Benchmark for ilmenite NiTiO3

Magnon bandwidth
- calculated, r²SCAN+U: 4.6 meV
- experiment: 3.7 meV (highest magnon energy, at 2.4 K, by inelastic neutron scattering, on a single crystal)

Net moment
- calculated, r²SCAN: 0 μB/atom
- calculated, rSCAN: 0.4 μB/atom
- calculated, LDA: 0.4 μB/atom
- calculated, mBJ: 0.4 μB/atom
- calculated, vdW-DF2: 0.4 μB/atom
- calculated, PBEsol+U: 0.4 μB/atom
- calculated, PBE+U: 0 μB/atom
- calculated, r²SCANh: 0.4 μB/atom
- calculated, HSE06: 0 μB/atom
- calculated, PBE: 0.4 μB/atom
- calculated, HLE17: 0.4 μB/atom
- calculated, PBEsol: 0.4 μB/atom
- calculated, LDA+U: 0.4 μB/atom
- calculated, AM05: 0.4 μB/atom
- experiment: 0.446 μB (saturation moment per atom, in a saturating field, 1.5 K, pulsed-field magnetisation)

Volume
- calculated, BLYP: 10.57 Å³/atom
- calculated, vdW-DF-cx: 9.88 Å³/atom
- calculated, PBE: 10.23 Å³/atom
- calculated, revPBE: 10.46 Å³/atom
- calculated, r²SCAN: 10 Å³/atom
- calculated, LDA: 9.42 Å³/atom
- calculated, MACE-MPA-0 (machine-learned potential): 10.44 Å³/atom
- calculated, PET-OMat-S (machine-learned potential): 10.37 Å³/atom
- calculated, HSE06: 10.06 Å³/atom
- calculated, SevenNet-0 (machine-learned potential): 10.39 Å³/atom
- calculated, r²SCAN+rVV10: 9.92 Å³/atom
- calculated, vdW-DF2: 10.82 Å³/atom
- calculated, PBE0: 10.03 Å³/atom
- calculated, revTPSS: 10.03 Å³/atom
- experiment: 10.08 Å³/atom (diffraction)

Lattice constant a
- calculated, MS2: 5.022 Å
- calculated, PBEsol: 5.005 Å
- calculated, r²SCAN+D3: 5.013 Å
- calculated, PBE0: 5.021 Å
- calculated, PBE: 5.066 Å
- calculated, vdW-DF2: 5.149 Å
- calculated, HSE06: 5.025 Å
- calculated, r²SCAN: 5.029 Å
- calculated, LDA: 4.947 Å
- calculated, optB88-vdW: 5.047 Å
- calculated, LAK: 5.07 Å
- calculated, vdW-DF-cx: 5.018 Å
- calculated, r²SCAN+U: 5.042 Å
- calculated, optB86b-vdW: 5.034 Å
- experiment: 5.032 Å (ilmenite)

Highest zone-center phonon (calculated without LO-TO splitting)
- calculated, HSEsol: 735 cm⁻¹
- calculated, optB86b-vdW: 656 cm⁻¹
- calculated, rev-vdW-DF2: 654 cm⁻¹
- calculated, r²SCAN+U, harmonic: 706 cm⁻¹
- calculated, LDA: 659 cm⁻¹
- calculated, HSE06: 724 cm⁻¹
- calculated, BLYP: 639 cm⁻¹
- calculated, PBE0: 726 cm⁻¹
- calculated, MS2: 688 cm⁻¹
- calculated, PBEsol: 655 cm⁻¹
- calculated, r²SCAN0: 746 cm⁻¹
- calculated, PBE: 647 cm⁻¹
- calculated, PBEsol+U: 701 cm⁻¹
- calculated, r²SCAN+D4: 699 cm⁻¹
- experiment: 705 cm⁻¹ (powder, Raman spectroscopy)